Simulation summary

rutile NiF2 (P42/mnm), +1.6% uniaxial strain along [110] | DFT-PBEsol | mean lateral strain ε_lat: -0.332 %
Cs2RbInF6 (Fm-3m, no. 225) | r2SCANh | theoretical electronic band gap: 7.33 eV
Ba2LaNbS6 (C2/m, no. 12), biaxial ε_∥ = +0.8%, (001) plane | DFT-PBE | m_h* (harmonic average over directions): 1.374 m_0 | strain energy: 0.608 meV/atom | average in-plane stress (tensile positive): 0.492 GPa
osbornite (titanium nitride), -0.75% [110] uniaxial strain | DFT (LDA) | atomic volume: 9.0 Å³/atom [lab value: unstrained TiN (Fm-3m): volume = 9.51 Å³/atom (diffraction)]
LaRu3SiSb (P-6m2, no. 187) | SCAN | theoretical electronic band gap: 0.00 eV
CaAl2Ge2 (P-3m1, no. 164), +1.6% [0001] uniaxial strain | DFT-PBE | DOS near E_F (about ±0.2 eV): 0.101 states/eV per atom | strain energy: 1.288 meV/atom | σ (uniaxial, tension positive): 1.293 GPa
PbInNH2 (P-6m2, no. 187), cell parameters taken from CaInNH2 | WC (remark: doubtful) | DOS near E_F (about ±0.2 eV): 0.106 states/eV per atom
HfZr2SiO8 (Pmmm, no. 47) | DFT-PBEsol | m_h* (harmonic average over directions): 2.444 m_0
WMoS2Se2 (P3m1, no. 156), biaxial ε_∥ = -3%, (0001) plane | PBE+D3(BJ) | strain energy: 28.64 meV/atom | average in-plane stress (tensile positive): -8.714 GPa
TaWNbAsP2 (Cm, no. 8) | MACE-MPA-0 (machine-learned potential) | atomic volume: 15.6 Å³/atom
TaNbRu2Co2 (Imm2, no. 44), -1.5% axial strain along [010] at fixed cross-section | DFT-r2SCAN | DOS near E_F (about ±0.2 eV): 1.277 states/eV per atom | strain energy: 4.402 meV/atom | σ (uniaxial, tension positive): -6.604 GPa
Sn2SSe (Amm2) | PBE0@PBE (remark: doubtful) | theoretical direct band gap: 1.822 eV